Simulation summary

MgO2 (space group Pa-3), P substituting for Mg, 1 in 8
functional: DD-RSH-CAM
remark: doubtful
calculated widest gap near the Fermi level: 3.796 eV
calculated gap between filled and empty levels: 3.796 eV
measured: MgO2 (Pa-3): optical gap = 4.41 eV (nanostructure, UV-Vis absorption)

delafossite CuGaO2 (space group R-3m), Cr substituting for Cu, 14.3% Cr
functional: DD-r²SCANH
calculated widest gap near the Fermi level: 1.531 eV
calculated gap between filled and empty levels: 1.531 eV
net spin moment of the cell: 5 μB
largest spin moment on one atom: 3.461 μB
measured: undoped CuGaO2 (R-3m): band gap = 2.55 eV (powder, optical absorption)

monoclinic RbNa₄I₅ (space group C2/m, no. 12)
functional: DFT-HSE06
calculated widest gap near the Fermi level: 4.589 eV
calculated gap between filled and empty levels: 4.589 eV

orthorhombic YSc₄AlN₆ (space group Pmmm, no. 47), Mg_Sc defect (site 2 of 2), 1 in 8
functional: DFT-HSE06
calculated widest gap near the Fermi level: 1.347 eV
calculated gap between filled and empty levels: 0.000 eV

Ca2Ga2O5 (space group Ima2), Co substituting for Ga (4-fold site), 12.5% Co
functional: DFT-PBEsol
calculated widest gap near the Fermi level: 0.499 eV
calculated gap between filled and empty levels: 0.499 eV

Rb2ScAgF6 (space group I4/mmm), Br substituting for F, 1 in 18
functional: DFT-HSE06
calculated widest gap near the Fermi level: 4.492 eV
calculated gap between filled and empty levels: 4.492 eV

trigonal CdZnTe₂ (space group P3m1, no. 156), Ag_Zn defect, 1 in 9
functional: DFT-PBEsol
calculated widest gap near the Fermi level: 0.741 eV
calculated gap between filled and empty levels: 0.000 eV

monoclinic Hf₂S₃Se (space group P2₁/m, no. 11), V_S (q = 0) defect (site 2 of 3), 24-atom cell
functional: HSE06+D3(BJ)
remark: doubtful: a hybrid seldom loses a moment, so this one has probably kept a false state from its start
calculated widest gap near the Fermi level: 1.171 eV
calculated gap between filled and empty levels: 0.000 eV
net spin moment of the cell: 0.000 μB
largest spin moment on one atom: 0.048 μB